MgCd2STe2 in P3m1 was studied in r²SCAN (remark: without LO-TO splitting), where its highest Γ-point phonon frequency equals 274 1/cm.
GaRu2Cr in Fm-3m was studied in PBEsol+DMFT, where its theoretical bandgap equals 0.00 eV.
Within r²SCAN, SnLa4Se3 in I4/mmm (uniaxially strained by +1.6% along [100]) is found to have a cell parameter along the c axis of 12.47 Å, a calculated density of 6.131 g/cm3, a ⟨d_NN⟩ of 3.101 Å, a shortest center-to-vertex distance in the Se coordination polyhedron of 3.073 Å, a longest Se–X distance (X = first-shell neighbor) of 3.174 Å and an average transverse strain of -0.164 %.
GaBNAs in P3m1 was studied in HSE06, where its V/N equals 12.7 A^3/atom.
Within PET-OMat-S (machine-learned potential), ordered Ga0.8Al0.2Sb0.8As0.2 in Imm2 is found to have a formation enthalpy of -0.16 eV atom⁻¹.
ZnBaO2 in P3121 was studied in MACE-MPA-0 (machine-learned potential), where its formation enthalpy equals -2.14 eV atom⁻¹.
GaAgTe2 in R3m was studied in r²SCAN, where its lowest zone-centre optic mode frequency (negative when imaginary) equals 30.70 1/cm.
Within PET-OMat-S (machine-learned potential), TiHfCN in P2/m is found to have a bulk elastic modulus of 248 GPa.
Within r²SCAN+D3(BJ), I8BrCl3 in P1 (remark: doubtful: it relaxed to a cell whose proportions differ from the given one's by over 8%) is found to have a formation enthalpy of -0.40 eV atom⁻¹.
VNb8 in I4/mmm was studied in SevenNet-0 (machine-learned potential), where its lowest zone-centre optic mode frequency (negative when imaginary) equals 70.43 1/cm.
InGa2P3 in I-4m2 was studied in PBEsol (remark: without LO-TO splitting), where its highest Γ-point phonon frequency equals 357 1/cm.
Within r²SCAN+D3(BJ)-ATM, ordered In0.75Al0.25Sb0.25As0.75 in R3m is found to have a conduction-band effective mass of 0.03 mₑ.
Li2RbTeF in P4/mmm was studied in DD-r²SCANH, where its theoretical E_g (direct) equals 3.338 eV.
Within LDA, YLa3 in Pm-3m is found to have an isotropic aggregate V_S of 1.778 km s⁻¹ and a Debye temperature from elastic constants of 185.4 K. Experimentally, La0.75Y0.25 (alloy, dhcp, P63/mmc) has a Debye temperature of 170 K.
BeCa3N2O in P4/mmm was studied in MACE-MPA-0+D3(BJ) (machine-learned potential), where its Hill-averaged shear modulus G_H equals 57.68 GPa, its VRH-averaged elastic modulus E equals 145.6 GPa, its c11 equals 195.7 GPa, its c12 equals 54.35 GPa, its c13 equals 45.62 GPa and its c33 equals 235.9 GPa.
Within PBEsol, Li2InBS4 in I-4 (remark: doubtful) is found to have a directional harmonic mean hole mass ⟨1/m_h*⟩⁻¹ of 0.742 mₑ.
Within BLYP, NiRhHg3Mg in C2/m (pressurized to 12 GPa) is found to have a density of states within about 0.2 eV of the Fermi energy of 0.415 states/eV per atom.
Mg3Te2S in Cc (pressurized to 1.5 GPa) was studied in r²SCAN, where its unit-cell edge length a equals 7.495 Å, its unit-cell parameter b equals 13.02 Å, its cell parameter along the c axis equals 7.459 Å, its calculated density equals 3.480 g/cm3, its ⟨d_NN⟩ equals 2.551 Å and its shortest center-to-vertex distance in the Te coordination polyhedron equals 2.749 Å.
Within r²SCAN+D3(BJ), Pd5ScP in P4/mmm is found to have a formation enthalpy of -0.83 eV atom⁻¹.
Within N12, PdMn3C in Pm-3m (remark: not the ground state) is found to have a density of states within about 0.2 eV of the Fermi energy of 1.111 states/eV per atom, a spin polarisation in the vicinity of the Fermi level of 21.18 % and a largest local magnetic moment (spin contribution) of 2.549 μ_B.
Within HSE06, AlTiSi in Cmcm is found to have a density of states within about 0.2 eV of the Fermi energy of 0.284 states/eV per atom.
Within r²SCAN, wurtzite BP in P63mc (+1.6% axial strain along [11-20] at fixed cross-section) (remark: without LO-TO splitting) is found to have a highest Γ-point phonon frequency of 808 1/cm. In experiments on unstrained BP (zinc blende, F-43m), the highest zone-centre phonon is 794 cm⁻¹ (300 K, Raman scattering).
ScYSe2 in P4/mmm was studied in HSE06, where its V/N equals 22.1 A^3/atom.
GaCuCl4 in I-4 ((001) plane strained biaxially by -1%) was studied in r²SCAN, where its lowest zone-centre optic mode frequency (negative when imaginary) equals 58.70 1/cm, its mean high-frequency relative permittivity equals 3.163, its polarization-averaged long-wavelength refractive index equals 1.778 and its birefringence Δn (n_e − n_o) equals 0.073.